Measurements on CoFe2Ge (F-43m) find a saturation moment per atom of 1.25 μB (polycrystal, 5 K, SQUID magnetometry at 5 T). r²SCAN predicts that inverse Heusler CoFe2Ge has a magnetic moment per atom of 1.48 μB per atom.
r2SCAN+rVV10+SOC predicts that MoSn2Se6 (space group C2/m) has a magnetic moment per atom of 0.22 μB per atom.
r²SCAN predicts that FeLu2KO6 (space group R-3, #148) has a magnetic moment per atom of 0.30 μB per atom.
PBEsol+SOC gives Na3MnH6 (space group R-3) (-2.4% biaxial strain in the (11-20) plane) a magnetic moment per atom of 0.20 μB per atom.
PBEsol+U+SOC predicts that BaEuRu2Ir2Ge4 (space group C222) has a magnetic moment per atom of 0.70 μB per atom.
PBEsol gives CoFeNb10 (space group I4/mmm, #139) a magnetic moment per atom of 0.04 μB per atom.
LDA+U predicts that SnMoO2 (space group C2/m, #12) has a magnetic moment per atom of 0.00 μB per atom.
vdW-DF-cx gives Cu2PtMn (space group I4/mmm, #139) a magnetic moment per atom of 1.03 μB per atom.